First-principles data

formula; space group; case; functional; result; observed
(111) HfZrReCu surface; No. 216; -; r2SCAN+rVV10; surface energy 2.3 J/m²; -
CdIr2Se4; Fd-3m; -; r2SCAN; "density 8.76 g/cm³; energy above competing phases 9 meV/atom; cohesive energy 4.10 eV/atom"; -
BaAcAl6; No. 51; -; r2SCAN; calculated band gap 0.0 eV; -
TaPt5Si; No. 129; -; r2SCAN; formation energy -0.8 eV per atom; -
CsZr3TiN5; R3m; -; r2SCAN+rVV10; net magnetic moment 0.0 μB per atom; -
ZrCuAu2; Fm-3m; (331) surface; r2SCAN; work function 4.4 eV; -
CsHf3SnSb4; P6/mmm; -; r2SCAN+rVV10; volume 30 Å³ per atom; -
Sr(OH)Br; C2/m; -; r2SCAN; "binding energy of a hydrogen-like donor 178.42 meV; orbital radius of a hydrogen-like donor 6.8 Å; static permittivity that screens a point charge 6.5"; -
Zr2FeCo; No. 225; -; r2SCAN; "mean surface energy of the equilibrium shape 2.13 J/m²; flatness of the equilibrium shape 1; elongation of the equilibrium shape 1; sphericity of the equilibrium shape 0.96; formation energy of a 5 nm particle 0.086 eV per atom"; -
Cs4AuH3; No. 229; -; r2SCAN+rVV10; net magnetic moment 0.0 μB per atom; -
anti-K2NiF4-type K4OBr2; -; -; r2SCAN; "density 2.52 g/cm³; energy above competing phases -1 meV/atom; cohesive energy 2.92 eV/atom"; -
RbAgCl2; No. 166; -; HISS; "calculated band gap by HISS 5.56 eV; calculated excess of the least direct gap over the band gap by HISS 0.40 eV"; -
AgInTe2; I-42d; -; HSE06; calculated least direct gap 0.99 eV; smallest direct gap 1.12 eV (300 K, absorption)
(100) RbPd2S2 surface; No. 139; -; r2SCAN; work function 4.2 eV; -
YBiO4; No. 15; -; r2SCAN+rVV10; net magnetic moment 0.0 μB per atom; -
GaP grown in a hydrogen ambient (10^−2 bar, 1000 °C, anion share 0.6) with Zn at a doping level of 10^18.5 cm⁻³ and given a post-growth anneal at 500 °C; -; -; HSE (33% exact exchange) defect and phase energies in mass action; "log10 of the solubility per cm³ 19.65; supersaturation -0.541 eV"; -
ErSeI; No. 59; -; rev-vdW-DF2; volume 34 Å³ per atom; -
Li2Si2O5; No. 37; -; r2SCAN; electronic permittivity by r2SCAN 2.41; -
B-doped Mo Σ5(210) grain boundary; -; -; PBE; "work of separation 5.02 J/m²; embrittling potency -1.06 eV per solute; segregation energy of the least bound solute -3.77 eV; boundary expansion 0.457 Å"; -
Au3P2; No. 191; -; r2SCAN; formation energy 0.3 eV per atom; -
TiPdGe; Pnma; -; r2SCAN; volume 15 Å³ per atom; TiPdGe (P-62m): volume 15.52 Å³/atom (293 K, diffraction)
Cu2ZnGeO4; No. 13; -; HSE06+D3; "calculated least direct gap 2.40 eV; density 6.31 g/cm³; energy above competing phases 32 meV/atom"; -
CdCl2; Pnnm; (110) surface, against: Si; r2SCAN+rVV10; "ionisation energy by the slab's functional 8.40 eV; electron affinity by the slab's functional 5.05 eV"; -
junction formed by annealing 20 nm of Si containing 4.6×10²⁰ cm⁻³ P over a background doping of 1×10¹⁸ cm⁻³ In for 0.01 s at 1200 °C; -; -; VASP (LDA); "drive-in 9.71 nm; sheet resistance 219 Ω/sq; slope at the junction 1.19 nm/decade; active dopant at the surface 35.3 10¹⁹ cm⁻³"; -